Computed values

Q: What does HSE12s give for ordered CrSeCl0.5I0.5 in Pmm2, #25?
A: The largest local spin magnetic moment μ_spin is 3.191 μ_B.

Q: What does AM05+SOC give for C4H12CuN2O6 in C2/c, #15?
A: The largest local spin magnetic moment μ_spin is 0.564 μ_B and the maximum absolute m_orb over all atomic sites is 0.053 μ_B.

Measurements on MgV2O4 (I41/amd) at ambient pressure find an ordered moment of 0.7 μB (for V, neutron diffraction).
Task: estimate the BLYP result for MgV2O4 in I41/amd (at 10 GPa).
Answer: largest local spin magnetic moment μ_spin 1.510 μ_B

Q: What does r2SCAN give for Hf2S8TiV in P-3m1, #164?
A: The largest local spin magnetic moment μ_spin is 1.263 μ_B.